Zr4CN3 (space group C2/m), (010) surface, 6.4 Å film
functional: DFT-PBEsol
surface energy γ: 2.88 J/m²

B2 ruthenium aluminide, (110)-oriented surface, thickness t = 8.5 Å
functional: DFT-PBEsol
remark: doubtful: it includes the strain energy of another functional's geometry
surface energy γ: 2.52 J/m²

trigonal BInSb₂ (space group P3m1, #156), (112̄0)-oriented surface, thickness t = 8.1 Å
functional: PET-MAD-S 1.6 (machine-learned potential)
surface energy γ: 0.25 J/m²

orthorhombic ordered TiSi₀.₅Ge₀.₅ (space group Cmmm, #65), (010)-oriented surface, thickness t = 4.3 Å
functional: DFT-PBEsol
surface energy γ: 1.12 J/m²

trigonal C₃GeSi₃Sn (space group P3m1, #156), (112̄0)-oriented surface, thickness t = 5.0 Å
functional: PBE+D3
remark: doubtful: it includes the strain energy of another functional's geometry
surface energy γ: 1.21 J/m²

orthorhombic IrNiSi₂ (space group Pmm2, #25), (110)-oriented surface, thickness t = 6.7 Å
functional: DFT-PBE
remark: doubtful: it includes the strain energy of another functional's geometry
surface energy γ: 1.05 J/m²

trigonal CdCuS₂ (space group P3m1, #156), (112̄0)-oriented surface, thickness t = 7.6 Å
functional: DFT-PBEsol
surface energy γ: 0.38 J/m²

monoclinic gallium(III) telluride (Ga₂Te₃) (space group Cc, #9), (010)-oriented surface, thickness t = 19.3 Å
functional: PET-MAD-S 1.6 (machine-learned potential)
surface energy γ: 0.30 J/m²

CuScSe2 (space group I-42d), (110) surface, 4.0 Å film
functional: rev-vdW-DF2
remark: doubtful: it includes the strain energy of another functional's geometry
surface energy γ: 0.34 J/m²

hexagonal close-packed ruthenium, (101̄0)-oriented surface, thickness t = 11.8 Å
functional: DFT-PBE
surface energy γ: 2.99 J/m²

BAlP2 (space group R3m), (11-20) surface, 5.3 Å film
functional: DFT-PBEsol
surface energy γ: 0.77 J/m²

Mo (space group Im-3m), (110) surface, 11.0 Å film
functional: MACE-MPA-0 (machine-learned potential)
surface energy γ: 2.77 J/m²
experiment: Mo (Im-3m): mean surface energy 3 J/m²

rhombohedral CGeSiSn (space group R3m, #160), (112̄0)-oriented surface, thickness t = 7.5 Å
functional: BLYP
remark: doubtful: it includes the strain energy of another functional's geometry
surface energy γ: 0.82 J/m²

rhombohedral AuCuLi₄Sb₂ (space group R3m, #160), (112̄0)-oriented surface, thickness t = 11.3 Å
functional: DFT (LDA)
remark: doubtful: it includes the strain energy of another functional's geometry
surface energy γ: 0.76 J/m²

rhombohedral AlInPSb (space group R3m, #160), (112̄0)-oriented surface, thickness t = 6.4 Å
functional: revTPSS
remark: doubtful: it includes the strain energy of another functional's geometry
surface energy γ: 0.59 J/m²

orthorhombic O₄RuTi (space group Cmmm, #65), (010)-oriented surface, thickness t = 10.0 Å
functional: DFT (LDA)
remark: doubtful: it includes the strain energy of another functional's geometry
surface energy γ: 1.02 J/m²